compound, space group, measured, theory, result
CsCu2NbTe4, Pna21, -, r2SCAN+rVV10, VB1–VB2 splitting 0.00 eV
SnVO4, I4_1md, -, r2SCAN+U, electron effective mass m_n* (density of states) 15 m₀; effective density of states at the conduction band edge at 300 K 1.4e+21 cm⁻³; energy of the next same-spin conduction band above the lowest conduction band 0.11 eV; hole effective mass 7.4 m₀; density of states effective mass of holes 8.7 m₀; hole effective density of states (Nv) at 300 K 6.4e+20 cm⁻³
C8H10N2O3, Cc, -, r2SCAN+rVV10, elastic constant C11 32.4 GPa; elastic constant C12 6.7 GPa; elastic constant C13 9.9 GPa; elastic constant C22 14.4 GPa; elastic constant C23 11.2 GPa; elastic constant C33 14.1 GPa
LiCdCoF6, C2/c, -, r2SCAN+U shifted to the HSE06 gap, direct absorption edge (α = 1 μm⁻¹) 3.94 eV; theoretical energy difference ΔE (absorption onset minus band gap) 0.08 eV; direct absorption edge (α = 10 μm⁻¹) 4.99 eV; direct absorption coefficient at 589 nm 0.00 per μm; photovoltaic efficiency limit of a 0.5 μm film from direct optical transitions 0.0 %
Li4OCl2, I4/mmm, -, r2SCAN, energy above the convex hull 14 meV/atom; cohesive energy of the solid 3.70 eV atom⁻¹; D_calc 2.06 g/cm³
BaAu4Bi2, I4/mmm, -, r2SCAN+rVV10, mean Bader charge on barium atoms 1.37 e; mean Bader charge on gold atoms -0.54 e; mean Bader charge on bismuth atoms 0.40 e
Ba2Ta2TeO10, Pbca, -, r2SCAN shifted to the HSE06 gap, real part of the refractive index for E ∥ a at 589 nm 1.96; refractive index at 589 nm for light polarized along b 1.96; refractive index at 589 nm for light polarized along c 1.91
Hf2TiNi2, P4/mbm, -, r2SCAN, mean Bader charge on hafnium atoms 1.31 e; mean Bader charge on titanium atoms 0.83 e; mean Bader charge on nickel atoms -1.73 e
ErNi2Al3, P6/mmm, -, r2SCAN, atomic volume 15.4 A^3/atom
FrGdSe4, P4/nbm, -, r2SCAN+rVV10, electron effective mass m_n* (density of states) 1.9 m₀; effective density of states at the conduction band edge at 300 K 6.7e+19 cm⁻³; energy of the next same-spin conduction band above the lowest conduction band 0.25 eV; hole effective mass 0.53 m₀; density of states effective mass of holes 1.3 m₀; hole effective density of states (Nv) at 300 K 3.7e+19 cm⁻³
La3Rh8Sn, R3m, -, r2SCAN, volume-normalized absorption cross section of a small nanosphere in water (400–700 nm) 14 μm²/μm³; volume-normalized absorption cross section of a small nanosphere in water (700–1350 nm) 3.2 μm²/μm³
C16H20N2OS, P-1, -, r2SCAN+rVV10, heat of formation -0.13 eV atom⁻¹
wurtzite gallium(III) antimonide, -, "GaSb (F-43m): refractive index = 3.9; GaSb (cubic, F-43m): electronic permittivity = 14.4", r2SCAN+rVV10 shifted to the HSE06 gap, static refractive index n(0) 3.60; optical permittivity ε_opt 12.9; refractive index at 589 nm 4.52; Δn (long-wavelength limit) 0.046; birefringence (λ = 589 nm) 0.208; direct absorption edge (α = 1 μm⁻¹) 0.99 eV
CrFe3Rh12, P4/mmm, -, r2SCAN, net magnetic moment μ 0.68 μB per atom
V2WMn3, P4/mmm, -, r2SCAN, ω_p 4.69 eV; rms Fermi velocity ⟨v_F²⟩^(1/2) 4.02 ×10⁵ m/s; ρ_0λ product 9.81 ×10⁻¹⁶ Ω m²; lowest plasma frequency ω_p 4.31 eV; largest principal value of ω_p 4.87 eV; figure of merit ρλ along the optimal transport axis 9.06 ×10⁻¹⁶ Ω m²
Ba2ZrSe2S2, I4/mmm, -, r2SCAN+rVV10, principal EFG component V_zz at the Ba site -2.35 ×10²¹ V/m²; η of the EFG at Ba 0.00; magnitude of C_Q(Ba) 13.4 MHz; max. NQR freq. (Ba) 6.70 MHz; principal EFG component V_zz at the Zr site 2.29 ×10²¹ V/m²; η of the EFG at Zr 0.00
tetragonal lithium indate, -, "band gap = 4.0 eV (tetragonal, powder, UV-vis diffuse reflectance)", r2SCAN, r2SCAN band gap without spin-orbit coupling 2.55 eV
Ca2CrReO6, P21/c, -, r2SCAN+U, elastic constant C44 94.9 GPa; elastic constant C55 82.6 GPa; elastic constant C66 113 GPa; elastic constant C15 -2.7 GPa; elastic constant C25 4.6 GPa; elastic constant C35 3.8 GPa
Ca2Zn6Ge3, P-62m, -, r2SCAN, mean Bader charge on calcium atoms 1.40 e; mean Bader charge on zinc atoms 0.03 e; mean Bader charge on germanium atoms -0.99 e
TlNi(SO4)2, C2/m, -, HSE06, largest sphere-integrated Ni moment magnitude 1.34 Bohr magnetons
BaSrReN3, P63/mmc, -, r2SCAN, principal EFG component V_zz at the N site 6.93 ×10²¹ V/m²; η of the EFG at N 0.49; magnitude of C_Q(N) 3.43 MHz; max. NQR freq. (N) 2.99 MHz
FrInP2S7, C2, -, r2SCAN+rVV10, atomic volume 26.5 A^3/atom
Tl3TiOF5, P1, -, r2SCAN, effective mass of electrons 7.60 m₀
La14MgSn, P4/mmm, -, r2SCAN, atomic volume 35.4 A^3/atom
EuAl4, I4/mmm, -, r2SCAN, reflectance at a wavelength of 450 nm 61 %; reflectance at a wavelength of 550 nm 58 %; reflectance at a wavelength of 633 nm 58 %; reflectance at a wavelength of 650 nm 57 %
BaPtSn3, I4mm, -, r2SCAN, number of 5p electrons per barium atom in filled states 6.0; centre of gravity of the occupied Ba 5p states with respect to the Fermi energy -13.94 eV; number of 5d electrons per platinum atom in filled states 9.1; centre of gravity of the occupied Pt 5d states with respect to the Fermi energy -3.58 eV; number of 5s electrons per tin atom in filled states 1.6; centre of gravity of the occupied Sn 5s states with respect to the Fermi energy -7.29 eV
YPtAl3, Pnma, -, r2SCAN, theoretical E_g^SOC 0.00 eV
NdZnAsO, P4/nmm, -, r2SCAN, number of 5d electrons per neodymium atom in filled states 1.4; band center ε_5d − E_VBM of occupied Nd states -4.16 eV; number of 3d electrons per zinc atom in filled states 10; band center ε_3d − E_VBM of occupied Zn states -7.42 eV; number of 4s electrons per arsenic atom in filled states 1.7; band center ε_4s − E_VBM of occupied As states -10.76 eV
LaPdAs, P-6m2, -, r2SCAN, atomic volume 22.5 A^3/atom
Na7Fe3O8, P-1, -, r2SCAN+U, G 28.4 GPa; Young's modulus 73.4 GPa; Poisson's ratio 0.29; D_calc 3.13 g/cm³; modulus of hydrostatic compression 57.9 GPa; elastic anisotropy (universal index) 0.59
CoMn2O6, Cmce, -, r2SCAN+U+rVV10, electron effective mass parallel to the layers 1.4 m₀; electron effective mass m_n* (density of states) 1.4 m₀; effective density of states at the conduction band edge at 300 K 4.3e+19 cm⁻³; energy of the next same-spin conduction band above the lowest conduction band 0.00 eV; opposite-spin CB edge relative to the overall CB minimum 0.19 eV; hole effective mass 2.4 m₀
FeNiGaAl, Pmmm, -, r2SCAN, number of 3d electrons per iron atom in filled states 7.0; centre of gravity of the occupied Fe 3d states with respect to the Fermi energy -1.86 eV; number of 3d electrons per nickel atom in filled states 9.0; centre of gravity of the occupied Ni 3d states with respect to the Fermi energy -1.94 eV; number of 4s electrons per gallium atom in filled states 1.1; centre of gravity of the occupied Ga 4s states with respect to the Fermi energy -7.49 eV